Simulation summary

tr3-CaSi2, started as R-3m (form 1) | LDA | computed band gap 0.00 eV [experiment: band gap 0 eV (3-layer polytype, metallic, no gap)]
HfNb2TiO8 (Cmm2), +4.5% biaxial strain in the (010) plane, other dimensions held | LAK | computed band gap 0.00 eV
Sn2ZrPtS4Se4, free-standing 2D crystal, +3% uniaxial strain in its plane, at right angles to a shortest lattice vector, other dimensions held | PBE0@PBE | computed band gap 1.62 eV
tetragonal Hf2ZrTiS8 (I-4) | PBEsol | computed band gap 0.63 eV
cubic LaMg (Pm-3m), on the lattice of LaZn | MS2 | computed band gap 0.00 eV
orthorhombic MnZnO2 (Pmc2_1), -3% biaxial strain in the (001) plane, other dimensions held | PBE | computed band gap 0.00 eV
wurtzite BN, +1.5% biaxial strain in the (0001) plane | GW (G0W0@PBE) | computed band gap 6.87 eV [experiment: unstrained BN (hexagonal, P63/mmc): band gap 6.4 eV (approximate)]
trigonal CaCd2P2 (P-3m1), on the lattice of CaCd2As2 | PBE | computed band gap 0.52 eV [experiment: unstrained CaCd2P2 (P-3m1): band gap 1.58 eV (powder, photoluminescence)]
2H-CuGaO2, +1% biaxial strain in the (0001) plane | LDA | computed band gap 0.66 eV [experiment: unstrained CuGaO2 (delafossite): optical gap 3.6 eV (direct absorption edge)]
cubic AlTiO3 (Pm-3m), at 4 GPa | PBEsol | computed band gap 0.00 eV
VNbC2 (Fd-3m) | PBE | computed band gap 0.00 eV
monoclinic HgZn3S3Te (Cm) | HSEsol | computed band gap 0.83 eV
cubic Cd4Se3S (P-43m), +1% biaxial strain in the (001) plane | LDA | computed band gap 0.25 eV
trigonal SnGe2SeTe2 (P3m1), +1.8% shear strain between [0001] and [1-100] | HSE06@PBE | computed band gap 0.41 eV
Na2Bi2S3Se (Imm2), -3.6% uniaxial strain along [010] | rVV10 | computed band gap 0.53 eV
SrHfO3 (R3m) | HSE06 | computed band gap 5.34 eV [experiment: SrHfO3 (cubic perovskite, Pm-3m): band gap 6.1 eV]
orthorhombic GeTi2VO8 (Cmm2), on the lattice of HfTi2VO8 | revPBE | computed band gap 0.00 eV
rutile GeO2 (P42/mnm), -1% biaxial strain in the (001) plane | GW (G0W0@PBE) | computed band gap 3.77 eV [experiment: unstrained GeO2 (rutile, P42/mnm): band gap 4.68 eV]
Mg2CdZnO4 (P3m1), P3m1 order with 10% unlike pairs | HSE06@PBE | computed band gap 2.16 eV
rock-salt BaTe (Fm-3m) | GW (G0W0@PBE) | computed band gap 2.67 eV
orthorhombic Zr3NbN4 (Cmmm) | PBEsol | computed band gap 0.00 eV
tetragonal Hg2GeSe4 (I-4), +1% biaxial strain in the (100) plane | LAK | computed band gap 1.00 eV [experiment: unstrained Hg2GeSe4 (I-4): band gap 1.17 eV (powder, UV-vis diffuse reflectance)]
tetragonal NaLaTi2O6 (I-42m), at 8 GPa | optB88-vdW | computed band gap 2.20 eV
alpha-quartz SiO2 | PBE0@PBE | computed band gap 8.44 eV [experiment: band gap 9.0 eV (quartz, approximate)]
orthorhombic Cu2AlGaO4 (Imm2), -1% biaxial strain in the (001) plane | r2SCAN | computed band gap 1.90 eV [experiment: unstrained CuAl0.5Ga0.5O2 (alloy, R-3m): band gap 2.84 eV (optical absorption)]
Cu2Bi2PNCl2 (R3m), at 1.5 GPa | LDA | computed band gap 0.00 eV
hexagonal SiP2O7 (P6_3/m), -1% biaxial strain in the (0001) plane | HSE06@PBE | computed band gap 8.20 eV
orthorhombic VHfSi2 (Pmmm) | SCAN | computed band gap 0.00 eV
tetragonal MgF2 | PBE+U | computed band gap 6.85 eV [experiment: band gap 12.2 eV]
zinc-blende ZnTe, +1.6% biaxial strain in the (001) plane, other dimensions held | LDA | computed band gap 0.91 eV [experiment: unstrained ZnTe (cubic, F-43m): band gap 2.25 eV (300 K)]
zinc-blende HgSe (F-43m), -1.2% biaxial strain in the (111) plane | PBEsol | computed band gap 0.00 eV [experiment: unstrained HgSe (F-43m): band gap 0.0 eV (zero-gap material)]
monoclinic Pb4IBr7 (Cm) | PBE0 | computed band gap 3.95 eV